| Crystal | Symmetry | Case | Method | Result | measured |
|---|---|---|---|---|---|
| YInI4 | C2/m, monoclinic | - | HSE | calculated smallest direct gap 1.808 eV | - |
| Ti2Rh2BiAs | P-4m2, tetragonal | - | HSE | calculated smallest direct gap 1.432 eV; hole mass (harmonic mean over directions) 0.519 m_e; shear modulus (Hill average) 56.87 GPa; Young's modulus (Hill average) 152.6 GPa; elastic constant C11 240.8 GPa; elastic constant C12 111.8 GPa | - |
| SrBi2O4 | C2/m, monoclinic | uniaxial [001] strain of +1% | RS-DDH+SOC | calculated smallest direct gap 4.170 eV | - |
| AlSi2HS | P3m1, trigonal | at the lattice parameters of GaSi2HS | PBE0 | calculated smallest direct gap 2.906 eV | - |
| scandium triiodide (ScI3) | R-3, rhombohedral | - | DD-RSH-CAM | calculated smallest direct gap 4.133 eV | - |
| tin(IV) selenide (SnSe2) | R-3m, rhombohedral | pressure: 3 GPa | HSE | calculated smallest direct gap 0.894 eV | SnSe2 (phase not stated): smallest direct gap 1.97 eV (single crystal, 77 K, allowed direct transitions, n-type, optical absorption) |
| zincblende magnesium telluride | - | - | HSE | calculated smallest direct gap 3.277 eV | band gap 3.6 eV |
| InB4P4Sb | I-4, tetragonal | - | r²SCAN | calculated smallest direct gap 1.741 eV | - |